DFT results

MACE-MPA-0+D3(BJ) (machine-learned potential) gives ordered ZnS₀.₆Se₀.₄ (space group No. 160) (-2.25% [0001] uniaxial strain) an average volume per atom of 20.6 Å³/atom.
PBEsol predicts that RhNi₃Cu₄ (space group No. 139) (under an applied pressure of 5 GPa) has a mean density of states in a window of roughly ±0.2 eV centred on EF of 1.442 states/eV per atom, a degree of spin polarisation around EF of -39.05 % and a maximum atom-resolved spin moment of 0.405 μ_B.
PBEsol gives Sr₂CoZnO₂Te₂ (space group No. 156) a mean density of states in a window of roughly ±0.2 eV centred on EF of 0.303 states/eV per atom, a degree of spin polarisation around EF of -61.66 % and a maximum atom-resolved spin moment of 1.943 μ_B.
HSE03 gives Sr₃NiSb₂O₉ (space group No. 164) a magnetization M of 0.13 μB/atom.
r2SCAN predicts that ordered K₀.₄Li₀.₆Br (space group No. 12) has a lattice constant a of 14.40 Å, a lattice parameter b of 4.216 Å, a c of 10.05 Å, a mass density of 3.055 g/cc, an average distance from each atom to its closest neighbor of 2.696 Å and a β angle of the conventional unit cell of 117.4 deg.
r2SCAN gives ordered Ca₂Cu₂Te₀.₅S₀.₅Se₂ (space group No. 2) a formation energy per atom of -1.26 eV atom⁻¹.
PBEsol gives Ni₂CuSn (space group No. 225) (+1.5% [001] uniaxial strain) a mean density of states in a window of roughly ±0.2 eV centred on EF of 0.540 states/eV per atom, an average vF of 6.191 10⁵ m/s, an elastic strain energy of 0.033 meV/atom and a uniaxial stress (+ tensile, − compressive) of -0.043 GPa.
HSE06 predicts that stannite Cu₂MnGeSe₄ has a computed bandgap energy of 1.05 eV. As measured, Cu2MnGeSe4 (Pmn21) has a band gap of 1.48 eV.
PBEsol gives ordered Ba₀.₅Sr₀.₂₅Ca₀.₂₅Se₀.₇₅S₀.₂₅ (space group No. 12) (C2/m-ordered, unlike-pair fraction 50%) a formation energy per atom of -2.06 eV atom⁻¹.
PET-MAD-S 1.6 (machine-learned potential) predicts that Sc₂S₂Te (space group No. 71) (+1.5% (001) biaxial strain) has an elastic strain energy of 4.967 meV/atom and an average in-plane normal stress (+ tensile, − compressive) of 2.083 GPa.
PBEsol+DMFT predicts that Zr₂VSb (space group No. 123) has a largest screened d-shell local moment in the paramagnetic phase of 0.807 μ_B, a maximum instantaneous local moment of a d shell of 2.000 μ_B and a mass enhancement m*/m of 1.524.
PBEsol gives TiAu4 (space group Pnma) an average volume per atom of 16.6 Å³/atom.